Within HSE12s, HfNb<sub>3</sub>Mo<sub>3</sub>Al (space group R3) (remark: doubtful: the average over energy may be far from the value at the Fermi level itself, and can even change the other way) is found to have an electronic density of states near the Fermi level (within about 0.2 eV) of 0.346 states/eV per atom.
YSe (yttrium monoselenide) (space group P6<sub>3</sub>mc) was studied in DFT (PBEsol), where its enthalpy of formation equals -1.28 eV/atom.
Within PET-OMAD-S+D3(BJ) (machine-learned potential), GeF<sub>4</sub> (germanium tetrafluoride) (space group C2/c) is found to have a V/N of 15.0 A^3/atom. Experiment gives GeF4 (I-43m) a volume of 16.50 Å³/atom (diffraction).
C<sub>5</sub>H<sub>6</sub>N<sub>2</sub>S<sub>5</sub> (space group P-1) was studied in HSE06+D3, where its V/N equals 14.7 A^3/atom.
tetragonal thallium indium ditelluride (space group I4/mcm) (under biaxial strain of -2% in the (100) plane) was studied in PET-OMat-S (machine-learned potential), where its energy relative to the unstrained structure equals 3.144 meV per atom and its mean biaxial stress (tension positive) equals -0.793 GPa.
Within r2SCAN+rVV10, W<sub>3</sub>VSe<sub>3</sub>Te<sub>5</sub> (space group P3m1) is found to have a V/N of 23.9 A^3/atom.
NpSi<sub>3</sub> (space group P4/mmm) (under biaxial strain of +2.4% in the (001) plane) was studied in WC, where its calculated band-gap energy equals 0.00 eV.
Within HSE06 hybrid DFT, Au6Sn2Bi3Sb (space group Amm2) is found to have a V/N of 24.5 A^3/atom.
Within SevenNet-0 (machine-learned potential), Cs<sub>4</sub>RbAuO<sub>2</sub>Te (space group P4/mmm) (remark: without LO-TO splitting) is found to have a highest-frequency Γ mode without LO–TO splitting of 542 1/cm.
TaNi<sub>3</sub> (space group Pm-3m) was studied in RPA@r2SCAN, where its enthalpy of formation equals -0.14 eV/atom.
Ti6CuGa2 (space group P-62m) was studied in MACE-MPA-0 (machine-learned potential), where its softest optical mode frequency at q = 0 (negative if unstable) equals 99.55 1/cm.
Fe<sub>3</sub>Au<sub>5</sub> (space group P2/m) was studied in HSE06 hybrid DFT (remark: not the ground state), where its magnetization M equals 0.00 μ_B/atom.
Within DFT (PBEsol), MoCr4Ga (space group F-43m) is found to have an incompressibility of 243 GPa.
Sc<sub>2</sub>FeAg (space group P4/mmm) was studied in DFT (PBEsol), where its enthalpy of formation equals -0.27 eV/atom.
Within SCAN+rVV10, LaLuO<sub>3</sub> (lanthanum lutetium oxide) (space group Pnma) is found to have a calculated band-gap energy of 4.84 eV. In the lab, it shows an optical gap of 5.6 eV (at an unstated temperature, on a single crystal).
Ag8Sn2Sb (space group C2/m) was studied in MS0, where its electronic density of states near the Fermi level (within about 0.4 eV) equals 0.280 states/eV per atom.
HfZrSnSe<sub>6</sub> (space group R-3) was studied in r2SCAN+D3(BJ), where its enthalpy of formation equals -1.16 eV/atom.
monoclinic zirconium dioxide (shear strain of +1.5% between the [010] and [100] directions) was studied in evGW@r2SCAN, where its calculated band-gap energy equals 5.87 eV. Measurements on unstrained ZrO2 (P21/c) find a band gap of 5.3 eV.
SrS4 (space group C2/c) was studied in MS-PBEl (remark: doubtful: it includes the strain energy of another functional's geometry), where its enthalpy of formation equals -0.53 eV/atom.
Nb2WCo5 (space group Imm2) was studied in MACE-MPA-0 (machine-learned potential), where its isotropic shear modulus μ (Hill approximation) equals 80.38 GPa, its polycrystalline Young's modulus (Hill) equals 214.6 GPa, its ν<sub>H</sub> equals 0.335, its aggregate compressional wave velocity V<sub>P</sub> equals 5.530 km s⁻¹, its speed of sound (shear waves, polycrystal) equals 2.755 km s⁻¹ and its Debye temperature Θ<sub>D</sub> from the average sound velocity equals 391.2 K.
3R-tantalum diselenide (pressure: 6 GPa) was studied in MS-B86bl, where its electronic density of states near the Fermi level (within about 0.2 eV) equals 0.738 states/eV per atom and its average electron speed at the Fermi level equals 3.077 10⁵ m/s.
Within MACE-MPA-0 (machine-learned potential), Bi<sub>2</sub>PS<sub>2</sub> (space group C2/m) is found to have an incompressibility of 22 GPa.
Within r2SCAN+rVV10, Y<sub>2</sub>Sn<sub>3</sub>Si<sub>2</sub> (space group C2/m) is found to have an enthalpy of formation of -0.44 eV/atom.
KBe<sub>2</sub>BO<sub>3</sub>Cl<sub>2</sub> (space group R32) was studied in SevenNet-l3i5 (machine-learned potential), where its enthalpy of formation equals -2.38 eV/atom.